First-principles data

We ran HISS on a (110)-oriented surface of InAg2Y (Fm-3m, cubic) (7.3 Å film) and found that its density of states within about 0.2 eV of the Fermi level is 0.442 states/eV per atom.
We ran DFT-r2SCAN on a (11-20)-oriented surface of GaTa4GeC2 (P-6m2, hexagonal) (6.3 Å film) and found that its work function is 4.0 eV.
We ran PET-MAD-S 1.6+D3(BJ) (machine-learned potential) on ScLiI4 (C2/m, monoclinic) and found that its shear modulus (Hill average) is 9.59 GPa, its Young's modulus (Hill average) is 23.71 GPa and its Poisson's ratio (Hill average) is 0.236.
When Fe4ZrSi2 (P42/mnm, tetragonal) is calculated with r²SCAN+rVV10, the volume is 13 Å³/atom.
When a (010)-oriented surface of Mo2W3V3 (Immm, orthorhombic) (10.9 Å film) is calculated with vdW-DF3-opt2, the work function is 4.9 eV.
When a (11-20)-oriented surface of CuLa2Si (R3m, rhombohedral) (4.2 Å film) is calculated with DFT-HSE06, the density of states within about 0.2 eV of the Fermi level is 0.675 states/eV per atom.
When Te substituting for P (site 1 of 2) in Ga4PAsSb2 (Cm) (1 in 4) is calculated with DFT-r2SCAN, the lattice constant a is 13.77 Å, the lattice constant b is 4.224 Å, the lattice constant c is 14.39 Å, the mean distance from the doped site to its 4 nearest neighbours is 2.726 Å and the change in volume per atom is 3.232 %.
We ran DFT-PBEsol on a (100)-oriented surface of Sn4CoMn (I422, tetragonal) (9.6 Å film) and found that its density of states within about 0.2 eV of the Fermi level is 0.712 states/eV per atom, its spin polarisation near the Fermi level is -14.10 % and its largest spin moment on one atom is 3.115 μB.
We ran WC on a P substitutional on O (PO) (site 3 of 8) in Ti3NbO8 (Cm, monoclinic) (1 in 24) and found that its density of states within about 0.4 eV of the Fermi level is 0.407 states/eV per atom.
We ran evGW@r²SCAN on a Mg substitutional on Si (MgSi) in copper metasilicate (Pmma, orthorhombic) (1 in 8) (remark: not the ground state; doubtful) and found that its theoretical widest gap near the Fermi level is 2.461 eV and its theoretical gap between filled and empty levels is 2.461 eV. In the lab, undoped CuSiO3 (dehydrated dioptase, R-3) shows a band gap of 3.52 eV (powder, 300 K, UV-VIS reflectance).
When the (10-10) surface of CuAuO2 (P63/mmc) (12.9 Å film) is calculated with optPBE-vdW, the net moment is 0.1 μB/atom.
We ran GAM on a (100)-oriented surface of AlInAsSb (Pmmn, orthorhombic) (22.5 Å film) (remark: doubtful) and found that its density of states within about 0.2 eV of the Fermi level is 0.385 states/eV per atom.
When the (110) surface of Au5Cu3 (P4/mmm) (4.0 Å film) is calculated with EAM (force field), the surface energy is 1.3 J/m2.
When CuCaAs (P-62m, hexagonal) is calculated with DFT-PBEsol, the lowest optical phonon at the zone centre (negative if imaginary) is 94.36 cm⁻¹.
We ran DFT-PBEsol on PdBaGeSi2 (I4mm, tetragonal) and found that its density of states within about 0.2 eV of the Fermi level is 0.341 states/eV per atom, its shear modulus (Hill average) is 48.31 GPa, its Young's modulus (Hill average) is 121.9 GPa, its elastic constant C11 is 144.2 GPa, its elastic constant C12 is 57.35 GPa and its elastic constant C13 is 57.34 GPa.
When a (100)-oriented surface of Bi2Pd4Ca (P42/mnm, tetragonal) (4.0 Å film) is calculated with WC (remark: doubtful: it includes the strain energy of another functional's geometry), the surface energy is 1.1 J/m2.
We ran DFT-PBEsol on a (100)-oriented surface of Sn2CuPdLa (P4/nmm, tetragonal) (9.0 Å film) and found that its surface energy is 1.1 J/m2.
We ran DSH on an As substitutional on S (AsS) (next to 1 Hf, 1 Sn and 1 Zr) in Sn2ZrHfS8 (C2/m, monoclinic) (1 in 32) and found that its theoretical widest gap near the Fermi level is 1.061 eV, its theoretical gap between filled and empty levels is 1.061 eV, its net spin moment of the cell is 1 μB and its largest spin moment on one atom is 0.350 μB.
We ran MACE-MPA-0 (machine-learned potential) on Cu4Al (P-3m1) and found that its energy of formation is 0.0 eV/atom.
When Hf3Zr9Mo3C13F2 (P1) (close pair) is calculated with DFT-r2SCAN, the density of states within about 0.4 eV of the Fermi level is 0.321 states/eV per atom.
We ran MS-PBEl on Sc2S (P4/nmm) and found that its density of states within about 0.2 eV of the Fermi level is 0.714 states/eV per atom.
When CuPdSr2As2 (P-6m2, hexagonal) is calculated with DFT-PBEsol, the energy of formation is -0.9 eV/atom.
When a (001)-oriented surface of ytterbium(II) bromide (Pnnm, orthorhombic) (10.6 Å film) is calculated with DFT-PBEsol (remark: 4f levels left out), the electron affinity is 2.2 eV.
We ran DFT-r2SCAN on the (010) surface of Fe5Sn (C2/m) (8.2 Å film) and found that its mean distance to the nearest neighbour is 2.462 Å, its distance between the film's outermost nuclei is 7.060 Å and its shortest distance between two atoms is 2.410 Å.
We ran DFT-PBEsol on a N substitutional on O (NO) (4-fold site) in Ta3Ba2NaO9 (P-3m1, trigonal) (1 in 18) and found that its substitution energy is 2.5 eV.
We ran DFT-HSE06 on a Pb substitutional on Si (PbSi) in CoRhSr2Si2 (P-4m2, tetragonal) (25% Pb) and found that its density of states within about 0.4 eV of the Fermi level is 0.416 states/eV per atom.
We ran r²SCAN+SOC on neutral Zr on the Nb site (ZrNb) in NbZr2 (P4/nmm, tetragonal) (24-atom cell) and found that its density of states within about 0.4 eV of the Fermi level is 1.396 states/eV per atom.
We ran rev-vdW-DF2 on a (10-11) thin film of W3Te4 (about 14 Å thick, with Se for the outermost Te) and found that its work function is 4.9 eV.
When a (010) thin film of NiIrO4 (about 12 Å thick ({110} on the underlying tetragonal axes), with S for the outermost O) is calculated with DFT-PBEsol, the work function is 5.7 eV.
We ran DFT-HSE06 on a (001)-oriented surface of SnInSe3 (P-1, triclinic) (14.4 Å film) and found that its theoretical band gap is 0.0 eV.
When Ni5Fe (Pmmm, orthorhombic) is calculated with PET-OMat-S (machine-learned potential), the energy of formation is 0.0 eV/atom.
We ran optPBE-vdW on Ga4Zn2Rh8MgLi (I4/mmm, tetragonal) (remark: doubtful: it includes the strain energy of another functional's geometry) and found that its energy of mixing from MgRh4ZnGa2 and LiRh4ZnGa2 in the P4/mmm structure is -0.781 meV/atom.